Simulation summary

Crystal & Symmetry & System & Method & Remark & Volume [Å³/atom] & observed \\
\hline
Hf4NbN4 & I4/m & at 20 GPa & r²SCAN & - & 11.7 & - \\
Hf5Au & C2/m & - & PET-MAD-S 1.6 (machine-learned potential) & - & 21.3 & - \\
tetragonal Al5Ti4Rh & P4/mmm & - & PET-MAD-S 1.6 (machine-learned potential) & - & 15.6 & - \\
trigonal GaCoKF6 & P312 & - & PET-OMat-S (machine-learned potential) & - & 15.9 & - \\
Ni4Zn3 & I4/mmm & - & BEEF-vdW & - & 12.4 & - \\
gamma-molybdenum monocarbide & - & -2% uniaxial strain along [1-100] & BEEF-vdW & - & 10.3 & - \\
Rb2LaReN4 & I-4 & at 0.5 GPa & SevenNet-l3i5 (machine-learned potential) & doubtful: it relaxed to a cell whose proportions differ from the given one's by over 8% & 21.2 & - \\
InGaPAs & Pm & - & PET-MAD-S 1.6 (machine-learned potential) & - & 24.2 & - \\
α-Sn & Fd-3m & - & GGA-PBEsol & - & 35.0 & volume 34.19 Å³/atom (diffraction) \\
tetragonal InCuCo2 & P4/mmm & - & r²SCAN & - & 13.6 & - \\
Mn2SnGe & I4mm & +1% biaxial strain in the (001) plane & HSE & - & 14.9 & - \\
hexagonal TiZrSi & P-62m & - & HSE & - & 17.4 & - \\
cubic Ir7Cu & Fm-3m & -3% biaxial strain in the (001) plane & GFN1-xTB (tight binding) & - & 14.6 & - \\
rhombohedral MnB2SiO6 & R-3 & - & r²SCAN & - & 8.6 & - \\
rhombohedral ordered InAs0.4Sb0.6 & R-3m & - & r²SCAN & - & 26.1 & - \\
cubic InZr3N & Pm-3m & - & DFT-LDA & - & 17.5 & - \\
monoclinic C2H5N3O3 & Cc & - & rVV10 & - & 8.3 & volume 8.42 Å³/atom (77 K, diffraction) \\
tetragonal In2Sc2Y3N7 & I4/mmm & - & GGA-PBEsol & - & 13.0 & - \\
NiAs-type baria & - & -1% biaxial strain in the (10-10) plane & r²SCAN+D4 & - & 20.1 & - \\
trigonal Ni12Zr2Si7 & P-3 & - & r²SCAN & - & 12.2 & - \\
monoclinic Cu5SrTe6 & C2/m & - & GGA-PBEsol & - & 24.2 & - \\
orthorhombic Mo2Re2TaTi & Imm2 & at 10 GPa & PET-OMAD-S (machine-learned potential) & - & 15.6 & - \\
trigonal Cu2ErLaSi2 & P-3m1 & - & r²SCAN & - & 19.6 & - \\
tetragonal MgCu2Sr2O2Se2 & I4/mmm & at 8 GPa & PET-OMat-S (machine-learned potential) & - & 15.6 & - \\
triclinic Ta2As2SO & P-1 & - & GGA-PBEsol & - & 16.6 & - \\
triclinic CrCa2P3 & P-1 & - & HSE & - & 20.3 & - \\
tetragonal Sn3Au2In2 & I4/mmm & - & r²SCAN & - & 23.7 & - \\
monoclinic ZnSnMg2O4 & P2/m & at 8 GPa & r²SCAN & - & 10.8 & - \\
tetragonal Rh5NiMo4Mg2 & I4/mmm & -2% biaxial strain in the (001) plane & r²SCAN & - & 14.1 & - \\
orthorhombic ordered Zn0.5Cd0.5S0.25Se0.5Te0.25 & Amm2 & - & MACE-MPA-0 (machine-learned potential) & - & 27.4 & - \\
orthorhombic ordered TaGa0.75Al0.25 & Pmm2 & - & HISS+SOC & - & 16.1 & - \\
rhombohedral ordered PbGe0.2Sn0.8 & R3m & - & r²SCAN & - & 37.4 & - \\